DFT results

cubic Fe1 Ni3 (Fm3̄m) | PBEsol | magnetic moment per atom 1.09 μB per atom [measured: Fe1 Ni3 (Pm-3m): saturation moment per atom = 1.183 μB (magnetic induction)]
rhombohedral Fe1 Pd1 (R3̄m) | WC | magnetic moment per atom 1.57 μB per atom [measured: Fe1 Pd1 (alloy, Fm-3m): saturation moment per atom = 1.685 μB (magnetic induction)]
tetragonal O3 Pb1 V1 (P4mm), (001)-layered antiferromagnetic order | HSE06 | magnetic moment per atom 0.00 μB per atom
Br6 Cu2 Re1, isolated sheet | LDA | magnetic moment per atom 0.33 μB per atom
tetragonal B2 Fe1 Ni1 (I4₁md) | MS2 | magnetic moment per atom 0.28 μB per atom
hexagonal K6 Mn1 Te4 (P6₃mc), in the ferromagnetic phase | HSEsol | magnetic moment per atom 0.45 μB per atom
orthorhombic O5 V1 W1 (Pmn2₁) | PBE | magnetic moment per atom 0.13 μB per atom
hexagonal B8 Cr6 Nb1 Ru6 (P6/m) | PBE | magnetic moment per atom 0.00 μB per atom
cubic Co1 Ni2 Ru1 (F4̄3m), at the lattice parameters of MnCoNi₂ | PBEsol | magnetic moment per atom 0.82 μB per atom
trigonal Ag1 Co1 Cu1 (P3m1), biaxially strained by -3% in the (0001) plane | PBEsol | magnetic moment per atom 0.00 μB per atom
rhombohedral Ni1 Pd1 (R3̄m), (0001)-plane biaxial strain: +1.5%, cell clamped out of plane | revTPSS | magnetic moment per atom 0.51 μB per atom
orthorhombic Co2 Fe3 Pd1 (Cmmm) | PBEsol | magnetic moment per atom 2.07 μB per atom
tetragonal Al2 Ir1 Ti1 (I4/mmm) | PBEsol | magnetic moment per atom 0.33 μB per atom
Bi2TiFeO6 (Amm2), -1.5% biaxial strain in the (001) plane | PBE | magnetic moment per atom 0.40 μB per atom
MnNi3F8 (P2/m) | LAK | magnetic moment per atom 0.25 μB per atom
monoclinic Cr1 N4 Ti1 Zr2 (P2/m) | PBEsol | magnetic moment per atom 0.00 μB per atom